| compound | symmetry | system | method | result | measured |
|---|---|---|---|---|---|
| EuGa₂ | Imma, orthorhombic | - | PBE | largest atom-resolved magnetic moment 6.77 Bohr magnetons; net magnetization 1.23 T; magnitude of the spin polarisation P at the Fermi energy 71 %; magnetic energy difference ΔE = E_other − E_FM (lowest-energy other order) 14 meV per magnetic atom | - |
| CuGaMg | F-43m, cubic | - | r2SCAN | formation enthalpy -0.09 eV per atom | - |
| Br₁₂Hg₅Te₂ | P1, triclinic | - | HSE06 | calculated smallest valence-to-conduction band separation at the same k-point 2.40 eV | - |
| LaMnNi₄ | P6₃/mmc, hexagonal | - | r2SCAN | magnetic moment per atom 0.85 Bohr magnetons per atom | - |
| FeO₄Rb₃ | Imm2, orthorhombic | - | r2SCAN+U | mass density 3.83 g cm⁻³ | - |
| thallium(I) sulfide (Tl₂S) | P31m, trigonal | - | HSE06 | calculated smallest valence-to-conduction band separation at the same k-point 1.61 eV | Tl2S (R-3): band gap = 1.0 eV (approximate) |
| cubic Ca2Sn | Fm-3m | - | GLLB-SC | calculated difference between the direct and fundamental band gaps (GLLB-SC) 0.17 eV | - |
| ClO₄SSc | Pnma, orthorhombic | - | r2SCAN+rVV10 | calculated smallest valence-to-conduction band separation at the same k-point 4.61 eV | - |
| C₂LaW₂ | I4/mmm, tetragonal | - | r2SCAN | mean atomic volume 17.6 Å^3/atom | - |
| TlOH·H2O | Cmc21 | - | optB86b-vdW | mean atomic volume 11.6 Å^3/atom | - |
| AsEuLi | Pnma, orthorhombic | - | r2SCAN+rVV10 | mass density 6.02 g cm⁻³; E_compound − E_competing phases -50 meV/atom; cohesion energy 3.58 eV per atom; Fermi-level density of states 0.16 per eV per atom | - |
| TiCuAs | P4/nmm | - | r2SCAN | formation enthalpy -0.59 eV per atom | - |
| Br₄MgO₂Y₂ | P2₁/m, monoclinic | - | r2SCAN | mass density 4.39 g cm⁻³; E_compound − E_competing phases 23 meV/atom; cohesion energy 5.03 eV per atom | - |
| K2AgH3 | Cmce | - | a fit to the RPA's screening (on r2SCAN's bands) | reciprocal screening length 1.17 Å⁻¹ | - |
| CoF₆Re | R-3, rhombohedral | - | PBE | mean atomic volume 14.0 Å^3/atom | - |
| PdSTe | P-1, triclinic | - | r2SCAN+rVV10 | mean atomic volume 20.8 Å^3/atom | - |
| TlCuMnS2 | Cc | transition: Néel | r2SCAN fit to orders | mean-field Néel temperature T_N from energy mapping 626 K; Curie-Weiss temperature from energy mapping -745 K; width of the magnon spectrum from mapping the energies of magnetic orders onto a spin model 65 meV; magnon velocity from energy mapping 29.3 km s⁻¹ | - |
| LiNaS | Pnma, orthorhombic | - | HSE06 | calculated smallest valence-to-conduction band separation at the same k-point 4.41 eV | - |
| CuEuIr | Imma, orthorhombic | - | the free ion's multiplets | effective magnetic moment of the free f ion at room temperature 3.1 Bohr magnetons | - |
| As₂GeLi₂ | Ibam, orthorhombic | - | HSE06 | calculated band gap 0.31 eV | - |
| iron(II) oxide (FeO) | P4₂/mmc, tetragonal | - | r2SCAN+U | largest atom-resolved magnetic moment 3.40 Bohr magnetons; net magnetization 0.00 T; magnetic energy difference ΔE = E_other − E_FM (lowest-energy other order) -74.9 meV per magnetic atom | FeO (Fm-3m): ordered moment = 4.03 μB (for Fe, for the composition Fe₀.₉₉O, at 8 K, by neutron diffraction, on a powder) |
| GeLiNaS₃ | Cc, monoclinic | - | r2SCAN+rVV10 | mass density 2.49 g cm⁻³; E_compound − E_competing phases 54 meV/atom; cohesion energy 3.63 eV per atom | - |
| Mg₂Sb₂Sr | P-3m1, trigonal | - | PBE | magnetic moment per atom 0.00 Bohr magnetons per atom | - |
| Al₅CeIr₂ | Immm, orthorhombic | - | r2SCAN | largest atom-resolved magnetic moment 0.92 Bohr magnetons; net magnetization 0.00 T; magnitude of the spin polarisation P at the Fermi energy 0.0 %; magnetic energy difference ΔE = E_other − E_FM (lowest-energy other order) 0.0 meV per magnetic atom | - |
| RbS | P6₃/mmc, hexagonal | - | HSE06 | calculated smallest valence-to-conduction band separation at the same k-point 2.85 eV | - |
| KNaO₅Ti₂ | Cm, monoclinic | - | r2SCAN | magnetic moment per atom 0.00 Bohr magnetons per atom | - |
| As₂CoO₆Ti | I-42d, tetragonal | - | r2SCAN+U | mass density 4.01 g cm⁻³ | - |
| Ag₂F₂K | R-3m, rhombohedral | - | r2SCAN | mass density 5.94 g cm⁻³; E_compound − E_competing phases 95 meV/atom; cohesion energy 3.25 eV per atom; Fermi-level density of states 0.08 per eV per atom | - |
| FeLi₂O₄Ti | Cm, monoclinic | - | r2SCAN linear response | magnon band width W_mag (linear-response method) 53 meV; θ_CW (linear response) -376 K; spin-wave velocity (linear response) 26.0 km s⁻¹ | - |
| scandium fluoride (ScF₃) | R-3c, rhombohedral | - | r2SCAN | calculated band gap 7.06 eV | - |
| CdTeO4 | P2/c | - | HSE06 | calculated smallest valence-to-conduction band separation at the same k-point 2.72 eV | - |
| GaW₄ | R-3m, rhombohedral | - | r2SCAN | K_0 273 GPa | - |